Simulation summary

ScInAl2N4 (P-4m2) / PET-OMat-S+D3(BJ) (machine-learned potential) (remark: without LO-TO splitting) / maximum zone-center phonon frequency (no LO-TO splitting) 730 cm⁻¹
HfNbC2 (R-3m), +2% biaxial strain in the (11-20) plane / PET-OMat-S (machine-learned potential) / atomic volume 12 Å³ per atom
intermetallic Sc4Zn3Ga (#166) / PET-MAD-S 1.6 (machine-learned potential) (remark: without LO-TO splitting) / maximum zone-center phonon frequency (no LO-TO splitting) 218 cm⁻¹
aluminum oxide Al2O3 (#36), (001) plane strained biaxially by +2% / DD-r²SCANH / calculated band-gap energy 8.3 eV [experiment: unstrained Al2O3 (α (sapphire), R-3c): band gap 8.8 eV]
Sr2PtGe (Amm2) / PET-OMAD-S (machine-learned potential) / K_0 47 GPa
Eu2PdCuP2 (P-6m2), on the lattice of Ca2PdCuP2 / GGA-PBEsol / density of states within about 0.2 eV of the Fermi energy 2.006 states/eV per atom / near-E_F spin polarization 94.61 % / largest local magnetic moment (spin contribution) 6.679 Bohr magnetons
strontium nickel silicide SrNiSi (#129), (001) plane strained biaxially by +1% / GGA-PBEsol / calculated band-gap energy 0.0 eV
tantalum sulfide Ta2S5 (#12) / r²SCAN / ΔE_f -0.8 eV per atom
hexagonal ZnSe / GGA-PBEsol / atomic volume 22 Å³ per atom [experiment: volume 22.39 Å³/atom (diffraction)]
intermetallic La2NiPtBi2 (#115) / HISS+SOC / mixing enthalpy with respect to F-43m LaNiBi and F-43m LaPtBi 9.387 meV per atom
CaTi2Ir2 (I4/mmm), at 5 GPa / SevenNet-l3i5 (machine-learned potential) (remark: without LO-TO splitting) / maximum zone-center phonon frequency (no LO-TO splitting) 258 cm⁻¹
TaNi2Si2 (I4/mmm) / PET-OMat-S (machine-learned potential) / ΔE_f -0.5 eV per atom
intermetallic NiSn2 (#225) / rSCAN (remark: doubtful: it includes the strain energy of another functional's geometry) / ΔE_f -0.1 eV per atom
hafnium chromium nitride Hf2CrN3 (#71), (001) plane strained biaxially by +0.75% / HSE06 / magnetization M 0.5 μ_B/atom
mercury tin sulfide HgSn4S5 (#166) / r²SCAN (remark: doubtful: differences from other cells or methods may come from unequal k-meshes, smearings or other settings; without LO-TO splitting) / maximum zone-center phonon frequency (no LO-TO splitting) 224 cm⁻¹
intermetallic LaPdBi2 (#129) / PET-OMat-S (machine-learned potential) / ΔE_f -0.7 eV per atom